DFT results

triclinic K4PdP2S8 (P-1, triclinic), point defect Te_S (site 4 of 4), sublattice concentration 1/16; r²SCAN+rVV10 (remark: doubtful: it includes the strain energy of another functional's geometry); substitution energy 1.06 eV
CuWO4 (P21/c), (001) surface, 10.5 Å film; DFT-HSE06 (remark: not the ground state; doubtful: two programs disagree under PBEsol); computed VBM–CBM gap 3.32 eV [measured: bulk CuWO4 (triclinic, wolframite-related, P-1): band gap = 2.3 eV (300 K, optical absorption)]
orthorhombic La2Sb(001) (Pnma, orthorhombic), d_slab = 5.2 Å; DFT-r2SCAN; density of states within about 0.2 eV of the Fermi energy 1.623 states/eV per atom
hexagonal Nb2PtAl3(10-10) (P6_3/mmc, hexagonal), d_slab = 9.0 Å; BEEF-vdW; density of states within about 0.2 eV of the Fermi energy 0.675 states/eV per atom
trigonal ZrMo2SiC4(11-20) (P3m1, trigonal), d_slab = 5.1 Å; DFT-r2SCAN; ⟨d_NN⟩ 1.930 angstrom; slab thickness between the outermost nuclei 3.957 angstrom; minimum nearest-neighbour distance 1.806 angstrom
tetragonal CaRuB (P4/nmm, tetragonal); WC; density of states within about 0.4 eV of the Fermi energy 0.581 states/eV per atom
monoclinic Ca3Ga4Al2(010) (C2/m, monoclinic), d_slab = 6.6 Å; DFT (LDA); workfunction 3.77 eV
orthorhombic TiTaNi2Al2Si2 (Pmm2, orthorhombic); DFT-HSE06; bulk modulus B_0 140 GPa
rhombohedral Li4SrBi2 (R-3m, rhombohedral), neutral point defect V_Li (6-fold site), 49 atoms/cell; DFT-r2SCAN; average outward displacement of the defect's nearest neighbors -0.119 angstrom; maximum host-atom displacement 0.254 angstrom
L12 TiAl3 (Pm-3m), Ir substituting for Al, 1 in 24; DFT (LDA); density of states within about 0.4 eV of the Fermi energy 0.487 states/eV per atom
La3YSb4 (Cmmm), Lu substituting for Y, 1 in 4; DFT-HSE06; density of states within about 0.4 eV of the Fermi energy 0.091 states/eV per atom
orthorhombic Zr6FeCo5 (Cmmm, orthorhombic); EAM (force field); bulk modulus B_0 137 GPa